First-principles data

crystal; symmetry; case; method; remark; result; experimental value
MgCu₂GeTe₄; No. 38; -; PET-OMat-S (machine-learned potential); -; volume 29 Å³ per atom; -
ZrNb2WSe8; Pmm2; on the lattice of VNb2WSe8; BEEF-vdW; -; N(E) within ~0.4 eV of EF 0.573 states/eV per atom; -
Ge₂Sn₂STe₃; No. 123; -; DFT-PBEsol; -; "reflectance (589 nm) 73.32 %; 589 nm refractive index 3.418; optical constant k at λ = 589 nm 5.633; 193 nm refractive index 1.409; optical constant k at λ = 193 nm 2.052"; -
IF₅ (iodine pentafluoride); No. 36; -; HSE06+D3; doubtful: two programs disagree under rev-vdW-DF2; reciprocal of the direction-averaged inverse hole effective mass 1.934 mₑ; -
BaSrRh₂O₆; No. 156; (0001) plane strained biaxially by +3.6%; PBEsol+DMFT; -; "largest lasting magnetic moment of any d shell in the paramagnetic regime 0.306 Bohr magnetons; maximum equal-time d-shell moment 1.381 Bohr magnetons; quasiparticle mass enhancement 1.222"; -
cubic cadmium selenide; No. 216; +2.25% uniaxial strain parallel to [111]; Stillinger-Weber (force field); -; volume 28 Å³ per atom; unstrained CdSe (P63mc): volume 28.05 Å³/atom (diffraction)
Sc₄WMn₅; No. 123; -; DFT-PBEsol; -; "volumetric mass density 7.072 g/cc; average nearest-neighbor distance 2.672 angstrom; a-axis lattice constant 3.049 angstrom; unit cell dimension c 16.13 angstrom; mean distance between the scandium site and the 8 closest atoms 2.728 angstrom"; -
GaBiS; No. 12; (100) plane strained biaxially by +0.5%; HSE06+D3; -; "calculated minimum direct band gap 0.801 eV; E_strain 0.171 meV/atom; average in-plane stress (tensile positive) 0.269 GPa"; -
CrFe₂Si₃; No. 65; -; MS-B86bl; -; magnetic moment per atom 0.9 μ_B/atom; -
Pt₃ZrTeSe₇; No. 156; -1.5% uniaxial strain parallel to [11-20]; r2SCAN+D3(BJ); -; mean strain normal to the load axis 0.705 %; -
Mg₂Zn₃S₄Te; No. 160; -; DFT (LDA); doubtful: the gap is so narrow that the bands may be inverted; me* 0.16 mₑ; -
Ca₂Rh₃P; No. 166; -; DFT-PBEsol; -; volume 16 Å³ per atom; -